Q: What does r²SCAN give for Sr3Ni4As4 (Immm)?
A: The V/N is 19 A^3/atom.

Task: estimate the r²SCAN result for Mg2N6Ta2Ti (C2/m, No. 12).
Answer: V/N 11 A^3/atom

Task: estimate the r2SCAN+rVV10 result for BiCuTe2 (Pnma, No. 62).
Answer: V/N 30 A^3/atom

Task: estimate the r²SCAN result for F12IrRb6 (R-3, No. 148).
Answer: V/N 24 A^3/atom

Task: estimate the r²SCAN result for Al4C5Zr2 (R-3m, No. 166).
Answer: V/N 12 A^3/atom
In the lab, Al4C5Zr2 (R3m) shows a volume of 11.86 Å³/atom (diffraction).

Task: estimate the r²SCAN result for Ca4Pd3 (R-3m, No. 166).
Answer: V/N 25 A^3/atom

Q: What does r²SCAN give for PuH2CP2O6 (C2/m, No. 12)?
A: The V/N is 12 A^3/atom.
In experiments on it, the volume is 12.05 Å³/atom (100 K, diffraction).

Q: What does r²SCAN give for PtW (Pmma, No. 51)?
A: The V/N is 15 A^3/atom.

Task: estimate the r2SCAN+rVV10 result for Br4KPdTl (Pmmm, No. 47).
Answer: V/N 33 A^3/atom

Task: estimate the r²SCAN result for NaAsF6 (Fm-3m).
Answer: V/N 16 A^3/atom

Q: What does r²SCAN give for BaYCuS3 (P21/m)?
A: The V/N is 24 A^3/atom.

Task: estimate the r²SCAN result for MoN3Sr (P1, No. 1).
Answer: V/N 14 A^3/atom